First-principles data

formula	space group	case	lab value	functional	remark	result
ruthenium aluminide	No. 166	-	RuAl (Pm-3m): volume 13.39 Å³/atom (diffraction)	LDA	-	cell volume per atom 12.9 Å^3/atom
B2 cobalt aluminide	-	+4.5% shear strain between [001] and [110]	-	AM05	-	min. optical phonon freq. at Γ (imag. as negative) 314.8 1/cm
AgHg$_2$InS$_4$	No. 121	+2% uniaxial strain along [001]	-	HSE	-	calculated energy gap 0.93 eV
Cd$_2$MnI$_5$Cl	No. 8	+1.5% uniaxial strain along [100]	-	LDA	-	cell volume per atom 30.1 Å^3/atom
CdSnSiO5	C2/c	at 16 GPa	-	GGA-PBEsol	-	calculated energy gap 2.88 eV
Mg6SeTe5	R3	+2% biaxial strain in the (10-10) plane	-	HSE	-	calculated smallest direct gap 2.924 eV; strain energy 4.844 meV atom⁻¹; avg. in-plane stress (+ = tension) 1.211 GPa
K$_4$Pd$_2$S$_3$O$_3$	No. 8	-	-	r2SCAN+rVV10	doubtful	electron effective mass m* 2.99 m_e
FeTi	No. 166	-	-	r²SCAN	-	bulk modulus B$_0$ 205 GPa
Cs$_2$NaCdF$_6$	No. 225	+1.2% biaxial strain in the (001) plane	-	GGA-PBEsol	-	calculated energy gap 0.00 eV
MgSnBr$_6$	No. 148	-	-	LDA	-	cell volume per atom 26.6 Å^3/atom
Ba$_5$Te$_3$SSe	No. 8	-	-	HSE	without LO-TO splitting	highest Γ-point phonon frequency 166 1/cm
InGaAl2Sb4	P-42m	-	-	HSE	-	calculated smallest direct gap 1.088 eV
beta-cristobalite silica	No. 122	-	a = 5.07, c = 7.17 Å (β-cristobalite); SiO2 (hexagonal quartz-like): density 2.65 g/cm³	GGA-PBEsol	-	theoretical density 2.166 g/cm3; average nearest-neighbor distance ⟨d$_{NN}$⟩ 1.621 Å; cell length a 5.005 Å; lattice constant c 7.353 Å; min. NN distance for Si 1.621 Å
BaSrPdAg	No. 216	-	-	WC	-	E$_f$ -0.36 eV atom⁻¹
SrCuInS$_3$	No. 63	-	-	MACE-MPA-0 (machine-learned potential)	-	cell volume per atom 21.2 Å^3/atom
NiAu$_3$	No. 123	-	-	HSE	-	min. optical phonon freq. at Γ (imag. as negative) 77.47 1/cm